First-principles data

According to r2SCAN+SOC, Zr5Zn (P4/mmm) has an E$_{form}$ of -0.07 eV/atom. At the r²SCAN level, Cs$_4$BiAsSb$_4$ (Fmm2, orthorhombic) shows a hole effective mass (harmonic mean over directions) of 0.493 m_e. According to GGA-PBEsol, Au$_2$AgZn (Cmmm, orthorhombic) has an E$_{form}$ of -0.13 eV/atom. According to DFT-LDA, CaRuCuSi2 (I-4m2) has a density of electronic states g(E) within roughly 0.2 eV on either side of the Fermi level of 0.539 states/eV per atom. According to GGA-PBEsol, magnesium germanium nitride (R$\bar{3}$m, rhombohedral) (under uniaxial strain of +0.5% in the [11$\bar{2}$0] direction) has a lattice parameter a of 2.965 angstrom, a cell parameter along the c axis of 14.90 angstrom, a ρ of 5.470 g/cc, an average nearest-neighbor distance of 2.073 angstrom, a shortest Ge nearest-neighbour distance of 2.034 angstrom and a longest Ge–X distance (X = first-shell neighbor) of 2.046 angstrom. As measured, unstrained MgGeN2 (Pna21) has a density of 4.41 g/cm³ (X-ray density, X-ray powder diffraction). At the HSE level, ZrPdGe$_2$ (P4/nmm, tetragonal) (cell parameters taken from ZrAuGe$_2$) (remark: doubtful) shows a density of electronic states g(E) within roughly 0.2 eV on either side of the Fermi level of 0.406 states/eV per atom. At the vdW-DF-cx level, Ca$_4$ZnO$_5$ (I4, tetragonal) (remark: doubtful) shows a hole effective mass (harmonic mean over directions) of 1.098 m_e. At the DFT-LDA level, wurtzite ZnTe (P63mc) (+0.75% uniaxial strain along [11-20]) shows a calculated VBM–CBM gap of 1.34 eV. In the lab, ZnTe (P63mc) shows a band gap of 2.3 eV (nanostructure, micro-photoluminescence of single nanowires at room temperature). According to WC, Cu$_2$Ag (Fd$\bar{3}$m, cubic) (cell parameters taken from Cu$_2$In) has a calculated VBM–CBM gap of 0.00 eV. According to AM05, Pb$_5$C$_4$Ge (I$\bar{4}$m2, tetragonal) has a density of electronic states g(E) within roughly 0.2 eV on either side of the Fermi level of 0.132 states/eV per atom. According to PBEsol+D3(BJ), CaZnSbH (R$\bar{3}$m, rhombohedral) has a calculated minimum direct energy gap of 1.550 eV. At the r²SCAN level, Sr6HfO8 (Fm-3m) shows a CBM effective mass of 0.50 m_e. At the HSE level, Pb$_2$Sn$_2$Se$_2$TeS (Cm, monoclinic) (under uniaxial strain of -1.6% in the [010] direction) (remark: doubtful: the cells may differ in a second way, such as a distortion that only some of them made, so their differences needn't come from the stated change) shows a mean atomic volume of 28.9 Å³/atom. According to GGA-PBEsol, Si7C (P-4m2) (at 5 GPa) has a density of electronic states g(E) within roughly 0.2 eV on either side of the Fermi level of 0.069 states/eV per atom. At the r²SCAN level, BaSrI$_2$Cl$_2$ (R3m, rhombohedral) shows a hole effective mass (harmonic mean over directions) of 1.131 m_e and a Γ-point frequency of the computational cell's topmost phonon branch of 149.6 cm⁻¹. According to r2SCAN+D3(BJ)-ATM, zinc sulfide (R3m, rhombohedral) (ε$_{biax}$ = +4.5% in the (0001) plane, all other strains zero) has a calculated VBM–CBM gap of 2.30 eV. In the lab, unstrained ZnS (phase not stated) shows a band gap of 3.67 eV (bulk). According to GGA-PBEsol, KAu$_2$P$_2$ (I4/mmm, tetragonal) has a basal-plane ρλ of 23.48 10⁻¹⁶ Ω m², a c-axis resistivity scaling figure of merit (ρ$_{0λ}$) of 14.39 10⁻¹⁶ Ω m², a Voigt-Reuss-Hill Poisson ratio ν$_{VRH}$ of 0.360, a v$_L$ (polycrystal) of 3.711 km/s, a polycrystalline transverse sound velocity of 1.733 km/s and a Debye temperature derived from elastic moduli of 216.8 K. According to r²SCAN, Sr$_2$Co$_3$O$_5$ (Immm, orthorhombic) (remark: doubtful: the cell isn't fully relaxed) has a net spin moment of 0.81 μB/atom. At the HSE level, titanium monosilicide (Cmcm, orthorhombic) (remark: without LO-TO splitting) shows a maximum zone-center phonon frequency (no LO-TO splitting) of 467 cm⁻¹. At the HSE06+D3(BJ) level, hafnium diselenide (R$\bar{3}$m, rhombohedral) shows a calculated minimum direct energy gap of 2.212 eV. Experimentally, HfSe2 (1T, P-3m1) has a smallest direct gap of 2.02 eV (reflectivity). At the DFT-LDA level, ordered Mg$_{0.5}$Zn$_{0.5}$Se (P$\bar{4}$m2, tetragonal) shows a mean atomic volume of 23.4 Å³/atom. At the SevenNet-0 (machine-learned potential) level, Mg3Sc4Ru (P4/mmm) (remark: doubtful: it relaxed to a cell whose proportions differ from the given one's by over 8%) shows an elastic stiffness c44 of 25.91 GPa, a Voigt-Reuss-Hill Poisson ratio ν$_{VRH}$ of 0.378, a v$_L$ (polycrystal) of 5.071 km/s, a polycrystalline transverse sound velocity of 2.245 km/s and a Debye temperature derived from elastic moduli of 270.9 K. At the r²SCAN level, ScRu$_2$P$_2$ (I4/mmm, tetragonal) shows a lowest ω$_{opt}$(Γ) (< 0 if imaginary) of 102.2 cm⁻¹. According to PBEsol+SOC, BaLaRuO4 (I4mm) has a net spin moment of 0.07 μB/atom. At the GGA-PBEsol level, Pt$_2$Ge (I4/mmm, tetragonal) shows a mean atomic volume of 16.4 Å³/atom. According to r²SCAN, magnesium metavanadate (C2/m, monoclinic) (under uniaxial strain of -1.2% in the [100] direction) (remark: doubtful: a label or description may not fit the structure that was computed) has a lowest ω$_{opt}$(Γ) (< 0 if imaginary) of 112.3 cm⁻¹ and a ⟨ε$_∞$⟩ of 3.927. At the EAM (force field) level, Ti$_5$Cu$_3$ (P$\bar{4}$m2, tetragonal) (remark: doubtful: it relaxed to a cell whose proportions differ from the given one's by over 8%) shows a mean atomic volume of 15.8 Å³/atom. At the HSE level, Na$_2$Ca$_2$PAs (P4mm, tetragonal) shows a calculated VBM–CBM gap of 1.82 eV. According to HSE, calcium pyrophosphate (C2/m, monoclinic) has a lowest ω$_{opt}$(Γ) (< 0 if imaginary) of 97.37 cm⁻¹. According to GGA-PBEsol, In$_5$GaAs$_2$Sb$_4$ (C2, monoclinic) ((001) biaxial strain, ε = +4.5%) (remark: without LO-TO splitting) has a maximum zone-center phonon frequency (no LO-TO splitting) of 200 cm⁻¹. At the r2SCAN+D4 level, CuPS$_3$ (P4$_2$/mnm, tetragonal) (under uniaxial strain of +3.6% in the [001] direction) shows a lowest ω$_{opt}$(Γ) (< 0 if imaginary) of 43.20 cm⁻¹, a ⟨ε$_∞$⟩ of 6.843 and a directionally averaged long-wavelength refractive index of 2.616. At the r²SCAN level, Zn$_5$SSe$_3$Te (R3m, rhombohedral) shows a CBM effective mass of 0.14 m_e.